Q: What does GGA-PBEsol give for a (001)-oriented surface of Ag3Te2 in P-42_1m, no. 113 (10.2 Å thick)?
A: The mean nearest-neighbour distance is 2.763 Å, the extent of the slab's atomic coordinates along the surface normal is 8.198 Å and the shortest interatomic distance d_min is 2.724 Å.

Task: estimate the BEEF-vdW result for a (110)-oriented surface of ZnNiCoGe in F-43m, no. 216 (4.0 Å thick) (remark: doubtful: it includes the strain energy of another functional's geometry).
Answer: surface energy σ 1.16 J/m²

Task: estimate the HSE result for a (110)-oriented surface of Rh4NbHf5 in P4/mmm, no. 123 (4.7 Å thick).
Answer: density of electronic states g(E) within roughly 0.2 eV on either side of the Fermi level 0.617 states/eV per atom

Task: estimate the r²SCAN result for a substitutional Si impurity at the Ge site in Co6VGe in P4/mmm, no. 123 (1 out of 4) (remark: doubtful).
Answer: a 3.537 Å, cell parameter along the c axis 7.219 Å, ⟨d_NN⟩ (dopant site, 12-fold coordination) 2.505 Å and volume change per atom -0.885 %

Q: What does B1WC give for As2S5 in C2/c?
A: The calculated largest eigenvalue gap in the neighborhood of the Fermi level is 2.244 eV and the calculated energy gap between occupied and unoccupied states is 2.244 eV.
When As2S5 (amorphous) is measured, the optical gap is 2.2 eV (optical absorption edge).

Task: estimate the HSE result for TiBaSe3 in P3m1, no. 156.
Answer: calculated smallest direct gap 1.359 eV
In experiments on TiBaSe3 (P31c), the band gap is 0.2 eV (lowest absorption edge in polarised infrared transmission).

Q: What does MACE-MPA-0 (machine-learned potential) give for TiRh5Ga4 in P4/mmm (remark: doubtful: it relaxed to a cell whose proportions differ from the given one's by over 8%)?
A: The cell volume per atom is 14.1 Å³/atom.

Q: What does r²SCAN give for a neutral Pd vacancy in PdScSi in P31m, no. 157 (27 atoms per supercell)?
A: The mean outward NN displacement Δr around the defect is -0.010 Å and the largest displacement of a host atom is 0.126 Å.

Q: What does r2SCAN+D3(BJ) give for a freestanding sheet of SnI2O6F2 in P2_1, no. 4 (2 layers thick) (remark: doubtful)?
A: The CBM depth below vacuum is 3.56 eV.

Task: estimate the HSE result for a (10-10)-oriented surface of SnCo3Ta2 in P6_3/mmc, no. 194 (8.6 Å thick).
Answer: calculated band gap 0.00 eV

Q: What does PET-MAD-S 1.6 (machine-learned potential) give for Tl2HfBr2I4 in C2/m?
A: The formation energy per atom is -1.24 eV/atom.

Task: estimate the LDA result for the (11-20) surface of RuCo2Ni in P-6m2 (7.7 Å film).
Answer: density of electronic states g(E) within roughly 0.2 eV on either side of the Fermi level 1.705 states/eV per atom, spin polarization near E_F -40.53 % and maximum local spin moment 1.769 μ_B

Q: What does HSEsol give for a (101)-oriented surface of Pt2Fe in I4/mmm, no. 139 (13.2 Å thick)?
A: The work function is 4.85 eV.

Q: What does rev-vdW-DF2 give for the (100) surface of CoPt3Ni2 in C2/m (6.5 Å film)?
A: The calculated band gap is 0.00 eV.

Task: estimate the r²SCAN result for Sc3Se in Cmcm, no. 63.
Answer: a 3.613 Å, b-axis lattice constant 11.02 Å, cell parameter along the c axis 8.556 Å, ρ 4.168 g/cm3, mean nearest-neighbour distance 2.771 Å and shortest interatomic distance d_min 2.757 Å

Q: What does r²SCAN give for a (001)-oriented surface of CdTl2GeSe4 in I-42m, no. 121 (13.4 Å thick)?
A: The surface energy σ is 0.75 J/m².

Q: What does HSE give for Fr2RbLuF6 in Fm-3m?
A: The calculated band gap is 7.69 eV.

Task: estimate the HSE result for a (100)-oriented surface of SnGa2In in P4/nmm, no. 129 (4.9 Å thick).
Answer: work function 4.35 eV

Task: estimate the SOGGA result for Pd2Pt6Si in Immm.
Answer: cell volume per atom 14.4 Å³/atom

Q: What does GGA-PBEsol give for Sc4O in C2/c, no. 15?
A: The density of electronic states g(E) within roughly 0.4 eV on either side of the Fermi level is 1.364 states/eV per atom.

Q: What does GGA-PBEsol give for V7W2Mo2 in C2/m?
A: The density of electronic states g(E) within roughly 0.4 eV on either side of the Fermi level is 1.090 states/eV per atom.

Task: estimate the r2SCAN+rVV10 result for BaPb2SrO4 in Cmmm (remark: doubtful).
Answer: effective mass of electrons 0.16 m_e

Q: What does GGA-PBEsol give for a (11-20)-oriented surface of Zr3O in P6_322, no. 182 (11.2 Å thick)?
A: The surface energy σ is 2.31 J/m².

Q: What does optB88-vdW give for a (010)-oriented surface of InZnNO in Pmc2_1, no. 26 (11.6 Å thick)?
A: The calculated smallest direct gap is 0.447 eV.